Computed values

When Ga2In3AlN6 in Amm2, #38 is calculated with DFT (r2SCAN), the crystallographic density Dx is 7.491 g cm⁻³, the mean nearest-neighbor separation is 2.106 angstrom, the lattice constant a is 4.463 angstrom, the b-axis lattice constant is 4.477 angstrom, the c is 13.20 angstrom and the average nearest-neighbor distance at the 6-coordinate Ga site is 2.198 angstrom. When Mn2Pt2SnSb in R3m is calculated with DFT-PBEsol, the enthalpy of formation is -0.30 eV/atom. We ran DFT-PBE on WMo3N4 in P-3m1 and found that its electronic density of states near the Fermi level (within about 0.2 eV) is 0.371 states/eV per atom. We ran rSCAN on Mn3AlC in Pm-3m, #221 (spins antiparallel between neighbouring (111) planes) (remark: doubtful: it includes the strain energy of another functional's geometry) and found that its ΔE vs. FM start is -0.30 meV per Mn atom. We ran PET-OMAD-S (machine-learned potential) on TaNbSb2 in Cm and found that its polycrystalline shear modulus in the Voigt-Reuss-Hill approximation is 65.06 GPa, its modulus of elasticity (Hill average) is 169.0 GPa, its isotropic Poisson ratio (VRH) is 0.299, its aggregate compressional wave velocity VP is 4.678 km/s, its polycrystalline transverse sound velocity is 2.506 km/s and its Debye temperature from elastic constants is 303.3 K. We ran DFT-PBE on Mo3CoB3 in Cmcm and found that its volume per atom is 10.3 Å^3/atom. When Mn2FePtZn4 in Pmmm is calculated with PET-OMat-S (machine-learned potential), the volume per atom is 13.8 Å^3/atom. When MgMn3Se4 in P-4m2, #115 is calculated with DFT-PBE, the magnetic moment per atom is 0.00 μ_B/atom. When CoNiB2 in P4/mmm, #123 is calculated with DFT (r2SCAN) (remark: doubtful: it includes the strain energy of another functional's geometry), the enthalpy of formation is 0.08 eV/atom. We ran DFT (LDA) on Sn5S7Se3 in P3m1 (P3m1 order with 20% unlike pairs) and found that its theoretical E_gap is 0.62 eV. Measurements on Sn5S7Se3 (alloy, P-3m1) find a band gap of 1.8 eV (indirect absorption edge at 5-300 K). When SrSc2NbO6 in R32 is calculated with DFT (r2SCAN) (remark: doubtful: it includes the strain energy of another functional's geometry), the enthalpy of formation is -3.14 eV/atom. We ran BLYP on Nb2MoRu3Si3 in Amm2, #38 and found that its volume per atom is 15.4 Å^3/atom. When CoHg5O6 in P3m1, #156 is calculated with DFT-PBEsol, the crystallographic density Dx is 10.05 g cm⁻³, the mean nearest-neighbor separation is 2.082 angstrom, the lattice constant a is 3.415 angstrom, the c is 18.94 angstrom and the average nearest-neighbor distance at the 4-coordinate Hg site is 2.258 angstrom. We ran MACE-MPA-0 (machine-learned potential) on ScTaNi2Ga2 in Pmc21, #26 and found that its lowest optical-branch frequency at the BZ center (negative for an imaginary mode) is 44.23 cm^-1. When zinc-blende FeN in F-43m (at 6 GPa) is calculated with DFT (LDA) (remark: doubtful), the volume per atom is 8.7 Å^3/atom. Experimentally, FeN (F-43m) at ambient pressure has a volume of 9.99 Å³/atom (diffraction). When CaAl2Si2 in P-3m1, #164 is calculated with DFT-PBE, the electronic density of states near the Fermi level (within about 0.2 eV) is 0.137 states/eV per atom. We ran GW (G0W0 from PBE) on Ge2SeTe in P21/m and found that its theoretical min. direct gap is 0.441 eV. We ran PET-OMAD-S (machine-learned potential) on Ge3As4 in P63/m, #176 and found that its elastic stiffness coefficient c44 is 19.64 GPa, its isotropic Poisson ratio (VRH) is 0.307, its aggregate compressional wave velocity VP is 3.546 km/s, its polycrystalline transverse sound velocity is 1.872 km/s and its Debye temperature from elastic constants is 210.2 K. We ran GFN1-xTB (tight binding) on Si6Ge5Sn in P3m1 (-1% uniaxial strain along [0001]) and found that its electronic density of states near the Fermi level (within about 0.4 eV) is 0.097 states/eV per atom. We ran AM05 on PbSi3C4 in P3m1, #156 (under uniaxial strain of +1.5% in the [11-20] direction) and found that its volume per atom is 12.4 Å^3/atom. We ran DFT-PBE on HfZr2N3 in C2/m, #12 and found that its volume per atom is 12.0 Å^3/atom. When PtOS in P3m1, #156 is calculated with DFT (LDA), the enthalpy of formation is -0.62 eV/atom. When β-trisilicon tetranitride is calculated with DFT (LDA), the volume per atom is 10.3 Å^3/atom. Experiment gives Si3N4 (P63/m) a volume of 10.40 Å³/atom (295 K, diffraction). We ran SevenNet-0 (machine-learned potential) on TiAgAl2 in P4/mmm and found that its elastic stiffness coefficient c44 is 29.12 GPa, its isotropic Poisson ratio (VRH) is 0.368, its aggregate compressional wave velocity VP is 4.813 km/s, its polycrystalline transverse sound velocity is 2.199 km/s and its Debye temperature from elastic constants is 289.2 K.